Computed values

Crystal & Space group & System & Method & Remark & Result & measured \\
\hline
trigonal TiS$_{2}$ & No. 164 & +3% (0001) biaxial strain & LDA & - & V/N 18.2 Å^3/atom & unstrained TiS2 (P-3m1): volume 18.96 Å³/atom (diffraction) \\
tetragonal CoPdMn & No. 107 & - & GGA-PBE & not the ground state & V/N 13.5 Å^3/atom & - \\
SrLa2ZrO6 & P21/c & - & GGA-PBEsol & - & formation enthalpy -3.33 eV/atom & - \\
cubic Eu$_{6}$Ru$_{12}$PdZn$_{4}$ & No. 229 & - & PBE+U & - & V/N 18.8 Å^3/atom & - \\
antiperovskite Co$_{3}$SnC & - & spin-restricted & WC & - & theoretical band gap 0.00 eV & - \\
cubic MnCoAlSi & No. 216 & - & GGA-PBE & without LO-TO splitting & ω$_{max}$(Γ) 366 cm-1 & - \\
rhombohedral AgPd$_{2}$Sb & No. 166 & under 4.5 GPa & GGA-PBEsol & - & near-Fermi-level density of states (DOS, window half-width ≈ 0.2 eV) 0.385 states/eV per atom & - \\
tetragonal ScTaFe$_{3}$Pt$_{3}$ & No. 115 & -1% (001) biaxial strain & PET-OMat-S (machine-learned potential) & - & V/N 14.5 Å^3/atom & - \\